Calculated properties

formula & space group & system & measured & functional & remark & result \\
\hline
ScTiMn4 & F-43m & - & - & mBEEF & doubtful & density of states within about 0.2 eV of the Fermi energy 0.539 states/eV per atom; spin polarization near EF 23.66 %; largest on-site spin moment 1.238 μ_B \\
Cu2HgSnSe3Te & Cm & - & - & r2SCAN & - & density of states within about 0.4 eV of the Fermi energy 0.132 states/eV per atom \\
Ga3N2As & P3m1 & - & - & PBEsol & - & lowest q = 0 optical phonon frequency ν_opt (minus sign if imaginary) 63.41 cm-1 \\
ZnInGaTe4 & I-4 & - & - & PET-OMAD-S (machine-learned potential) & - & ΔHf -0.33 eV/atom \\
Ti3WCN3 & P4/mmm & - & - & WC & - & density of states within about 0.2 eV of the Fermi energy 0.440 states/eV per atom \\
LaInTe2 & Amm2 & - & - & PBEsol & - & bulk modulus B 53 GPa \\
W3Ta2C5 & P-6m2 & - & - & r2SCAN & - & e-ph resistivity at 300 K (I ∥ ab) 22.59 μΩ-cm; c-axis ρe-ph at 300 K 155.7 μΩ-cm; electron-phonon coupling constant λ 0.512; electronic mean free path ℓ at 300 K 4.308 nm \\
reidite-type hafnium silicate & - & -2.4% biaxial strain in the (110) plane & unstrained HfSiO4 (I41/amd): volume = 10.73 Å³/atom (diffraction) & r2SCAN & - & volume per atom 9.4 Å3/atom \\
Cs3TeO4F & P-43m & -1.5% biaxial strain in the (111) plane & - & r2SCAN & without LO-TO splitting & highest Γ-point phonon frequency 797 cm-1 \\
Hf5ZrAs8 & I-4 & - & - & r2SCAN & - & ΔHf -0.94 eV/atom \\
SnNb2GaSb2 & P-4m2 & - & - & r2SCAN & - & density of states within about 0.2 eV of the Fermi energy 0.370 states/eV per atom \\
NiPtAl2 & P4/mmm & - & - & PET-OMat-S (machine-learned potential) & - & volume per atom 13.5 Å3/atom \\
TlPS2Se2 & C2 & - & - & TM & - & directionally averaged hole effective mass (harmonic mean) 0.576 m₀ \\
Li2GeI4 & C2/m & on the lattice of Li2SnI4 & - & r2SCAN & - & theoretical Eg (direct) 2.840 eV \\
Cu2InGaSe2S2 & Fmm2 & -2.25% uniaxial strain along [010] & Cu2InGaSe2S2 (alloy, I-42d): band gap = 1.56 eV (nanostructure, 295 K, optical absorption) & r²SCAN+D3(BJ)-ATM & - & theoretical Eg (direct) 0.401 eV \\
RhScAl2S6 & R-3 & - & - & vdW-DF2 & - & single-crystal elastic constant C33 104.9 GPa; single-crystal elastic constant C44 38.65 GPa; maximum zone-centre vibrational frequency of the computational cell 348.3 cm-1; excess enthalpy over a mechanical mixture of R-3 RhAl3S6 and R-3 RhSc3S6 23.04 meV atom⁻¹; polycrystalline Poisson's ratio ν (Hill average) 0.255; aggregate compressional wave velocity VP 6.117 km/s \\
LuCoIrGe2 & I-4m2 & -0.75% biaxial strain in the (001) plane & - & r2SCAN & - & relative change in the (001) interplanar spacing 0.606 % \\
Tl2PdHgCl6 & C2/m & - & - & PBEsol & - & theoretical Eg 1.38 eV \\
Zr4AuAlN2 & P-6m2 & - & - & HSE06 & - & density of states within about 0.2 eV of the Fermi energy 0.332 states/eV per atom \\
Ga4AsP3 & Cm & - & - & r2SCAN & - & aggregate compressional wave velocity VP 5.925 km/s; shear sound speed (polycrystalline) 3.500 km/s; elastic Debye temperature θD 419.6 K \\
ZnO (zinc oxide) & I4cm & -1.5% biaxial strain in the (110) plane & - & CHGNet 0.3.0 (machine-learned potential) & - & elastic strain energy 3.454 meV atom⁻¹; ⟨σ∥⟩ (tension positive) -2.698 GPa \\
Ag (silver) & Fm-3m & +3% biaxial strain in the (111) plane & unstrained Ag (Fm-3m): volume = 16.87 Å³/atom (diffraction) & PBEsol & - & volume per atom 17.2 Å3/atom \\
SrNb2O6 (strontium metaniobate) & C2/m & - & - & PBEsol & - & ΔHf -2.92 eV/atom \\
half-Heusler MgPtSb & - & - & - & HSE12s & - & density of states within about 0.2 eV of the Fermi energy 0.350 states/eV per atom; mean Fermi velocity ⟨vF⟩ 9.532 10⁵ m/s \\